DD-r²SCANH run on C7H9N in Fdd2, at 0.5 GPa finished: calculated minimum direct band gap = 7.073 eV
HSE06 hybrid DFT run on SnBaO3 in R-3 finished: V/N = 16.1 Å³ per atom [experimental value: SnBaO3 (Pm-3m): volume 13.87 Å³/atom (diffraction)]